Q: What does r2SCAN give for Y₃ScSi₃ [Cc]?
A: The cell volume per atom is 22.4 Å³ per atom.

Q: What does r2SCAN give for VCrCo2Si2 [P-62m]?
A: The cell volume per atom is 12.0 Å³ per atom.

Task: estimate the r²SCAN+U result for Sr2YCoO5 [P21].
Answer: cell volume per atom 14.1 Å³ per atom

Q: What does r2SCAN give for Cr₃Be₃C [Fd3̄m]?
A: The cell volume per atom is 9.5 Å³ per atom.

Q: What does HSE06 give for VO [Pbcm]?
A: The cell volume per atom is 9.8 Å³ per atom.
Experimentally, VO (Fm-3m) has a volume of 8.57 Å³/atom (diffraction).

Q: What does r2SCAN give for AlMo₃O₆ [R3̄]?
A: The cell volume per atom is 11.9 Å³ per atom.

Task: estimate the r²SCAN+U result for Ca₄MgO₅ [C2/m].
Answer: cell volume per atom 12.9 Å³ per atom

Q: What does r2SCAN give for LaMnCo8Si4 [I4/mcm]?
A: The cell volume per atom is 12.7 Å³ per atom.

Q: What does r²SCAN+rVV10 give for NbP₂ [P2₁/c] (spin polarization neglected)?
A: The cell volume per atom is 16.0 Å³ per atom.

Task: estimate the r²SCAN+rVV10 result for ScTaO3S [P-1].
Answer: cell volume per atom 13.5 Å³ per atom

Q: What does r²SCAN+rVV10 give for WO₃(N₂O₄) [P1̄]?
A: The cell volume per atom is 13.1 Å³ per atom.

Task: estimate the r²SCAN+rVV10 result for Nb2OTe2 [P21/m].
Answer: cell volume per atom 22.6 Å³ per atom

Task: estimate the revTPSS result for Ti₂Mn₃Sb [P3̄m1].
Answer: cell volume per atom 13.5 Å³ per atom

Task: estimate the r²SCAN+rVV10 result for Zn4As2Se [R3m].
Answer: cell volume per atom 20.7 Å³ per atom

Task: estimate the r2SCAN result for MnRu₃ [Pm3̄m].
Answer: cell volume per atom 13.6 Å³ per atom

Task: estimate the r2SCAN result for Mn₂₀Al₃C₆ [C2].
Answer: cell volume per atom 11.0 Å³ per atom

Task: estimate the r2SCAN result for Zr₃S [Cm].
Answer: cell volume per atom 20.1 Å³ per atom

Task: estimate the optB86b-vdW result for Zn2ScAlS5 [P3m1].
Answer: cell volume per atom 20.0 Å³ per atom

Q: What does r2SCAN give for Y₂IrO₅ [P1̄]?
A: The cell volume per atom is 13.4 Å³ per atom.

Q: What does HSE06 give for Fe₂O(AsO₄) [C2/c]?
A: The cell volume per atom is 12.0 Å³ per atom.

Q: What does r2SCAN give for Sc₂SnB₂ [P6̄m2] (spin polarization neglected)?
A: The cell volume per atom is 15.0 Å³ per atom.

Task: estimate the r2SCAN result for Sr₃AlWN₅ [P1̄].
Answer: cell volume per atom 16.4 Å³ per atom

Q: What does r2SCAN give for Mo₄Ir₅Ge [P2/m] (spin polarization neglected)?
A: The cell volume per atom is 14.7 Å³ per atom.

Task: estimate the r2SCAN result for Tl₂Sn₂TaO₅ [P4mm].
Answer: cell volume per atom 18.3 Å³ per atom